Calculated properties

rock-salt SnSe [Fm-3m], Nb substituting for Sn, 6.25% Nb | LAK | calculated energy gap between occupied and unoccupied states 0.000 eV
Nb2CSTe [P3m1, #156] | rVV10 | second-order elastic constant C44 22.51 GPa | isotropic Poisson ratio (VRH) 0.238
IrBr3 [C2/m, #12] | r2SCAN+rVV10 | V/N 26 A^3/atom [measured: volume 25.96 Å³/atom (diffraction)]
double perovskite Ca2FeOsO6, neutral antisite Os on the Fe sublattice (Os_Fe), 40-atom cell, chemical potentials of the pure elements | PBEsol (remark: doubtful: the cells may be in different spin or electronic states, so their differences needn't come from the stated change) | formation enthalpy 2.1 eV
Sc3Pd2 [P4/mmm], (110) surface, 9.2 Å film | vdW-DF3-opt2 | electronic density of states near the Fermi level (within about 0.2 eV) 0.997 states/eV per atom
Ta3Mo13 [Amm2, #38] | r²SCAN | electronic density of states near the Fermi level (within about 0.4 eV) 0.488 states/eV per atom
Rh5Ni2 [I4/mmm, #139], neutral Rh vacancy (V_Rh) (site 2 of 3), 35-atom supercell, Rh-rich conditions | r2SCAN+rVV10 (remark: doubtful: it includes the strain energy of another functional's geometry) | formation enthalpy 2.0 eV
Cs2Cd2SPo2 [C2/m], neutral Cd vacancy, 28-atom cell, from the pure elements | PBEsol+D3(BJ) (remark: doubtful: it includes the strain energy of another functional's geometry) | formation enthalpy 2.3 eV
TaNb3Mo [P-1], V substituting for Ta, 1 in 6 | optB88-vdW | electronic density of states near the Fermi level (within about 0.4 eV) 1.128 states/eV per atom
PtNi2Cu3 [P-6m2, #187], (11-20) surface plane, 3.9 Å slab | HSE06 | calculated bandgap 0.0 eV
anatase-type ZrO2 | HSE06@PBE | calculated bandgap 5.9 eV [measured: ZrO2 (phase not stated): band gap 5.8 eV (gate oxide)]
Cs2Ni3Te4 [Fmmm, #69], (1 1 0) surface plane, 11.4 Å slab | TM (remark: doubtful: it includes the strain energy of another functional's geometry) | E_surf 0.6 J/m^2
NiSe2 [I41/amd], (110) surface, 9.7 Å film | HSE06 | electronic density of states near the Fermi level (within about 0.2 eV) 0.449 states/eV per atom
LaAuGe [P-6m2, #187], In-on-Ge substitution (In_Ge), substituted fraction x = 1/12 | PET-OMat-S (machine-learned potential) | substitution energy 0.5 eV
RuFe2Al3 [P4/mmm], (110) surface, 8.2 Å film | r²SCAN | magnetic moment 0.7 Bohr magnetons per atom
Ti6Bi2N [P-3m1, #164], (0001) surface plane, 14.4 Å slab | r²SCAN | E_surf 1.5 J/m^2
AlN [P4_2/mnm, #136], Sc-on-Al substitution (Sc_Al), substituted fraction x = 1/32 | BEEF-vdW | substitution energy 0.0 eV
Zr3CoAl3Sn2 [P31m], neutral Co-on-Sn antisite, 27-atom cell | HSE06 | electronic density of states near the Fermi level (within about 0.4 eV) 0.320 states/eV per atom | degree of spin polarisation around E_F 21.41 % | net spin magnetic moment per cell 5.796 Bohr magnetons | maximum local spin moment 1.750 Bohr magnetons
brannerite-type ThTi2O6 | SevenNet-0 (machine-learned potential) | V/N 13 A^3/atom [measured: volume 12.86 Å³/atom (diffraction)]
NbTi3O8 [Cm, #8], neutral O vacancy (V_O) (site 6 of 8), 36-atom simulation cell | BEEF-vdW | electronic density of states near the Fermi level (within about 0.4 eV) 0.509 states/eV per atom
RhPd3 [I4/mmm] | r²SCAN | calculated bandgap 0.0 eV
Pt3Ni4 [Immm, #71], (0 1 0) surface plane, 5.4 Å slab | r²SCAN | magnetic moment 0.7 Bohr magnetons per atom
Na3LiO4 [Cm, #8] | AM05 | V/N 13 A^3/atom
Al3P2As [P-4m2, #115], neutral Al vacancy (V_Al) (site 2 of 4), 48-atom cell, chemical potentials of the pure elements | PET-OMat-S (machine-learned potential) (remark: doubtful: the cell, or its vacuum, may be too small for this result) | formation enthalpy 3.9 eV
MgScRhIn3 [Pmma], La substituting for Sc, 1 in 4 | PBEsol | substitution energy -0.5 eV
Ti3Ru2Sn3 [P-62m, #189], neutral antisite Ru on the Ti sublattice (Ru_Ti), 24-atom simulation cell | r2SCAN+SOC | electronic density of states near the Fermi level (within about 0.4 eV) 0.582 states/eV per atom
La3AgN [Cmcm, #63], neutral native N interstitial (N_i), 30-atom cell, chemical potentials of the pure elements | PBEsol | formation enthalpy -1.9 eV
InAl5Sb6 [Pm, #6], Sn-on-Sb substitution (Sn_Sb) (site 6 of 6), substituted fraction x = 1/12 | r²SCAN | cell parameter a 7.629 angstrom | lattice parameter b 4.406 angstrom | unit-cell parameter c 10.87 angstrom | average nearest-neighbor distance at the 4-coordinate dopant site 2.668 angstrom | relative change in mean atomic volume 0.141 %
Ag2ZnSiO4 [Pc, #7], Cu-on-Zn substitution (Cu_Zn), substituted fraction x = 1/4 | PBEsol | net spin magnetic moment per cell 1 Bohr magnetons | maximum local spin moment 0.469 Bohr magnetons
CdZn4O5 [I-4] | r2SCAN+D4 | calculated minimum direct energy gap 0.784 eV
Hg3Zn2Se5 [Cm, #8], Cd-on-Hg substitution (Cd_Hg) (site 2 of 3), substituted fraction x = 1/9 | r²SCAN | cell parameter a 7.284 angstrom | lattice parameter b 4.206 angstrom | unit-cell parameter c 17.57 angstrom | average nearest-neighbor distance at the 4-coordinate dopant site 2.627 angstrom | relative change in mean atomic volume -0.266 %
IrCo3Ni4 [C2/m, #12], neutral antisite Co on the Ir sublattice (Co_Ir), 32-atom simulation cell | PBEsol | mean radial shift ⟨Δr⟩ of the defect's first neighbours (negative if inward) -0.033 angstrom | largest displacement of a host atom 0.038 angstrom